First-principles data

crystal, symmetry, system, method, remark, result, lab value
palladium germanide Pd5Ge, "C2/m, No. 12", -, PET-OMat-S (machine-learned potential), -, atomic volume 15.3 Å^3/atom, -
Ba2SiAl, "R3m, No. 160", -, r2SCAN meta-GGA, -, in-plane ρλ product 16.59 10⁻¹⁶ Ω m²; ρ_0λ along c 42.88 10⁻¹⁶ Ω m², -
AlNb2W3 intermetallic, "P2/m, No. 10", -, HSE06 hybrid DFT, -, density of states N(E) averaged over approximately E_F ± 0.4 eV 0.516 states/eV per atom; Γ-point frequency of the computational cell's topmost phonon branch 339.6 cm^-1, -
ZnGa2Se3S, "Cm, No. 8", -, HSE06 hybrid DFT, -, average nearest-neighbor distance around Se (CN = 3) 2.440 Å; average nearest-neighbor distance around S (CN = 3) 2.327 Å, -
gamma-Nb4N3, -, -, HISS, -, calculated energy band gap 0.00 eV, "NbN0.75 (alloy): band gap 0 eV (metallic, no gap)"
Ru2NiAl3 intermetallic, "P-3m1, No. 164", -, DFT (PBEsol), -, atomic volume 12.7 Å^3/atom, -
gold copper aluminum selenide AuCuAl2Se4, "I-4, No. 82", +1.12% shear deformation between [100] and [001], SevenNet-0 (machine-learned potential), without LO-TO splitting, highest phonon wavenumber at q = 0 (without LO–TO splitting) 333 cm^-1, -
Zr2WNi, P4/mmm, -, LAK, -, density of states N(E) averaged over approximately E_F ± 0.2 eV 0.804 states/eV per atom; mean magnitude of the group velocity on the Fermi surface 3.999 10⁵ m/s, -
Zn4S2SeTe, "I-42m, No. 121", -, r2SCAN meta-GGA, -, "lowest zone-center optical phonon frequency (negative if imaginary) 76.02 cm^-1; orientation-averaged phonon thermal conductivity at room temperature 13.31 W/(m·K); κ_L perpendicular to c at room temperature 13.86 W/(m·K); lattice thermal conductivity parallel to c (300 K) 12.20 W/(m·K); mean phonon thermal conductivity κ_ph at room temperature, excluding phonon-isotope scattering 13.89 W/(m·K)", -
InSbS3, "Cmc21, No. 36", using the InAsS3 cell parameters, rVV10, -, lowest zone-center optical phonon frequency (negative if imaginary) 38.39 cm^-1, -
HgPbSSe, "P63mc, No. 186", -, DFT-LDA, -, calculated energy band gap 0.58 eV, -
Cu2ZnGeSe4 (copper zinc germanium selenide), "I-4, No. 82", -, DFT (PBEsol), without LO-TO splitting, highest phonon wavenumber at q = 0 (without LO–TO splitting) 252 cm^-1, -
hafnium molybdenum silicide HfMoSi, "P-62m, No. 189", -, DFT (PBEsol), without LO-TO splitting, highest phonon wavenumber at q = 0 (without LO–TO splitting) 415 cm^-1, -
IrCoCu2Al4 intermetallic, "Cmm2, No. 35", -, WC, doubtful: it includes the strain energy of another functional's geometry, formation energy per atom -0.53 eV per atom, -
Tl3Ga3SeS2Te3, "P1, No. 1", -, DFT-LDA, -, calculated energy band gap 0.23 eV, -
cubic antiperovskite Ca3SnO, -, "(111) biaxial strain, ε = +0.75%", B1WC, -, atomic volume 22.1 Å^3/atom, unstrained Ca3SnO (Pm-3m): volume 22.59 Å³/atom (diffraction)